First-principles data

Compound & Space group & System & Functional & Remark & Result & experiment \\
\hline
WV₃SeTe₇ & #6 & - & r2SCAN+rVV10 & - & volume 24.2 Å³/atom & - \\
ScTaFe2 & Fm-3m & - & GGA-PBEsol & - & formation energy -0.24 eV/atom & - \\
Hf₃SnO₈ & #38 & - & HSEsol & - & calculated smallest direct gap 4.356 eV & - \\
cubic gallium phosphide & - & -2% (110) biaxial strain & GFN1-xTB (tight binding) & without LO-TO splitting & highest zone-center phonon frequency 325 cm-1 & unstrained GaP (zinc blende, F-43m): highest zone-centre phonon 367 cm⁻¹ (Raman spectroscopy) \\
MgCdTe2 & P4/mmm & - & GGA-PBEsol & - & lowest optical phonon at the zone centre (negative if imaginary) 27.89 cm⁻¹ & - \\
BN (boron nitride) & #216 & +1.5% [111] uniaxial strain & DFT-LDA & without LO-TO splitting & highest zone-center phonon frequency 1075 cm-1 & unstrained BN (zinc blende, F-43m): highest zone-centre phonon 1055 cm⁻¹ (UV Raman) \\
rock-salt zirconium carbide & - & - & r²SCAN & - & volume 13.1 Å³/atom & volume 12.98 Å³/atom (298 K, diffraction) \\
Zr2TiMoN4 & I-4m2 & - & PET-OMAD-S (machine-learned potential) & - & lowest optical phonon at the zone centre (negative if imaginary) -137.7 cm⁻¹ & - \\
W4Mo3 & Fmmm & +1% biaxial strain in the (001) plane & GGA-PBEsol & - & density of states within about 0.2 eV of the Fermi level 0.532 states/eV per atom; energy relative to the unstrained cell 4.742 meV/atom; mean in-plane stress, positive in tension 5.024 GPa & - \\
L12 Fe₃Pd & - & - & GGA-PBE & - & formation energy 0.05 eV/atom & - \\
LaMnCo & Imma & +3% biaxial strain in the (001) plane & GGA-PBE & - & net magnetic moment 1.10 μB/atom & - \\
SrPbHf₂O₆ & #25 & - & MACE-MPA-0 (machine-learned potential) & - & formation energy -3.13 eV/atom & - \\
IrCoNi₂Si₄ & #6 & - & BLYP & - & density of states within about 0.2 eV of the Fermi level 0.361 states/eV per atom & - \\
FeCo₃Pt₂ & #156 & - & r²SCAN & - & density of states within about 0.4 eV of the Fermi level 0.763 states/eV per atom; spin polarisation near the Fermi level -49.28 %; largest spin moment on one atom 3.096 μB & - \\
In₂Ge₂O₅ & #164 & - & GGA-PBE & doubtful: it includes the strain energy of another functional's geometry & formation energy -1.00 eV/atom & - \\
SiGe & Cm & -1% biaxial strain in the (010) plane & GGA-PBEsol & - & volume 21.1 Å³/atom & - \\